First-principles data

orthorhombic SnNi2Ta2 [Cmmm, orthorhombic]
functional: DFT-HSE06
lowest zone-centre optic mode frequency (negative when imaginary): 74.86 cm⁻¹

tetragonal MnAu2GeS4 [I-4, tetragonal]
functional: PET-OMat-S (machine-learned potential)
V/N: 22 A^3/atom

trigonal VTiCSi [P-3m1, trigonal]
functional: rSCAN
remark: doubtful: it includes the strain energy of another functional's geometry
formation energy per atom: -0.8 eV/atom

monoclinic In3Hg3As2PSe3 [Cm, monoclinic]
functional: DFT (LDA)
HgInAsSe–HgInPSe mixing energy (R3m endmembers as reference): -0.332 meV atom⁻¹

K2RbSc3Se6 [Cm]
functional: DD-r²SCANH
calculated band-gap energy: 2.9 eV

trigonal B4P3Sb [P3m1, trigonal], +1% uniaxial strain parallel to [1-100]
functional: DFT-r2SCAN
average Poisson strain: -0.102 %

cubic MoLiRb2F6 [Fm-3m, cubic]
functional: HISS
remark: without LO-TO splitting
highest Γ-point phonon frequency: 534 cm⁻¹

trigonal Zr3S2Te4 [P3m1, trigonal]
functional: vdW-DF3-opt2
D(E) averaged from about 0.2 eV below to about 0.2 eV above E_F: 0.273 states/eV per atom

antifluorite lithium polonide
functional: DFT-PBEsol
static k value: 9

InB3N4 [P-43m]
functional: PET-OMAD-S (machine-learned potential)
remark: without LO-TO splitting
highest Γ-point phonon frequency: 994 cm⁻¹

CrFeCoPb [F-43m]
functional: DFT-HSE06
remark: doubtful
formation energy per atom: 0.6 eV/atom

tetragonal Al2Pt5Sc [I4/mmm, tetragonal], keeping the YPt5Al2 lattice
functional: DFT-PBEsol
lowest zone-centre optic mode frequency (negative when imaginary): 68.34 cm⁻¹

cubic InRhNbLi [F-43m, cubic]
functional: PET-OMat-S (machine-learned potential)
lowest zone-centre optic mode frequency (negative when imaginary): 173.5 cm⁻¹

hexagonal AgPd [P-6m2, hexagonal]
functional: DFT-r2SCAN
remark: without LO-TO splitting
highest Γ-point phonon frequency: 196 cm⁻¹

Na3LiSr2O4 [Cm]
functional: SevenNet-0 (machine-learned potential)
transverse elastic wave velocity in the polycrystal: 3.241 km s⁻¹
elastic Debye temperature θ_D: 432.2 K

Sr2Fe2OSe2F2 [I4/mmm], at 8 GPa
functional: DFT (LDA)
calculated band-gap energy: 0.0 eV

trigonal Zn3PbS3Te [P3m1, trigonal]
functional: DFT (LDA)
calculated minimum direct energy gap: 0.610 eV

orthorhombic SnSr2S3Se [Ama2, orthorhombic]
functional: DFT-HSE06
calculated band-gap energy: 3.2 eV

Rb3TlSi2Se6 [P1]
functional: DFT-HSE06
remark: doubtful: it includes the strain energy of another functional's geometry
Tl2SiSe3–Rb2SiSe3 mixing energy (P-1 endmembers as reference): -6.928 meV atom⁻¹

rhombohedral PtHf2Se6 [R-3, rhombohedral]
functional: rVV10
elastic stiffness coefficient c13: 16.12 GPa
elastic stiffness coefficient c33: 37.96 GPa
elastic stiffness coefficient c44: 9.71 GPa
Poisson's ratio ν_H in the Hill approximation: 0.291

Na3AgI3Br [Pm-3m]
functional: DFT-HSE06
elastic stiffness coefficient c44: 8.50 GPa
Poisson's ratio ν_H in the Hill approximation: 0.295
speed of sound (longitudinal, polycrystalline): 2.822 km s⁻¹
transverse elastic wave velocity in the polycrystal: 1.521 km s⁻¹
elastic Debye temperature θ_D: 161.0 K

rhombohedral ordered Sc0.5Al0.5N [R-3m, rhombohedral]
functional: HSE06+BSE
RI at 589 nm (incl. excitons): 2.840

Ga5P4As [Imm2]
functional: DFT-r2SCAN
remark: doubtful
electron effective mass m*: 0.34 m_e

trigonal bismuth sulfochloride [P3m1, trigonal]
functional: rVV10
V/N: 28 A^3/atom
measured: BiSCl (Pnma): volume = 25.79 Å³/atom (diffraction)